DFT results

formula; symmetry; system; theory; remark; result; experimental value
NbW3; Pm-3m; on the lattice of NbZn3; DFT-PBEsol; -; computed VBM–CBM gap 0.00 eV; -
lonsdaleite (C); P63/mmc, no. 194; at p = 6 GPa; DFT-PBEsol; -; "length of lattice vector a 2.490 angstrom; c 4.146 angstrom; density ρ 3.583 g/cm³; mean NN distance 1.529 angstrom; shortest C–X distance (X in the first shell) 1.529 angstrom; distance from carbon to the furthest atom in its first coordination sphere 1.552 angstrom"; "C (P63/mmc) at ambient pressure: a = 2.518, c = 4.183 Å (polycrystal, XRD Rietveld refinement); C (phase not stated) at ambient pressure: density = 3.52 g/cm³ (denser of two forms listed)"
La2PbSi2Zn; Imm2, no. 44; -; DFT-PBEsol; -; density of electronic states g(E) within roughly 0.2 eV on either side of the Fermi level 0.381 states/eV per atom; -
TiO2; Pnma; -4.5% biaxial strain in the (001) plane; HSEsol; -; computed VBM–CBM gap 4.57 eV; unstrained TiO2 (anatase, I41/amd): band gap = 3.2 eV
BiO3Sc; P4mm, no. 99; at p = 8 GPa; DFT (LDA); -; average volume per atom 12.7 A^3/atom; BiO3Sc (C2) at ambient pressure: volume = 13.73 Å³/atom (diffraction)
SiAs2CSe5; P3m1; -; DFT (LDA); doubtful: it includes the strain energy of another functional's geometry; ΔEf 0.42 eV per atom; -
HfMoSi; Pnma; -; DFT-PBEsol; -; ΔEf -0.75 eV per atom; -
Ba2OS; R-3m, no. 166; -1% (0001) biaxial strain; PET-OMat-S (machine-learned potential); -; "energy difference ΔE with respect to the unstrained lattice 1.602 meV per atom; average in-plane stress (tensile positive) -0.946 GPa"; -
Mg2S3SeSn2; Cm, no. 8; -; DFT-PBEsol; -; ΔEf -0.88 eV per atom; -
GaLa2O6Sc; R-3, no. 148; -; MACE-MPA-0 (machine-learned potential); -; "stiffness matrix element C11 219.9 GPa; stiffness matrix element C12 197.2 GPa; stiffness matrix element C13 94.23 GPa; stiffness matrix element C33 256.6 GPa; stiffness matrix element C44 -10.49 GPa"; -
AlInN2; P3m1, no. 156; +1% biaxial strain parallel to (0001), zero out-of-plane strain; DFT-PBEsol; -; "mean NN distance 1.964 angstrom; shortest N–X distance (X in the first shell) 1.874 angstrom; distance from nitrogen to the furthest atom in its first coordination sphere 2.188 angstrom"; -
Br8Ca3Sn; P3m1, no. 156; -; rev-vdW-DF2; -; "density ρ 3.718 g/cm³; mean NN distance 2.929 angstrom; length of lattice vector a 4.246 angstrom; c 25.12 angstrom; ⟨d⟩ from the Br site to its 3 NNs 2.929 angstrom"; -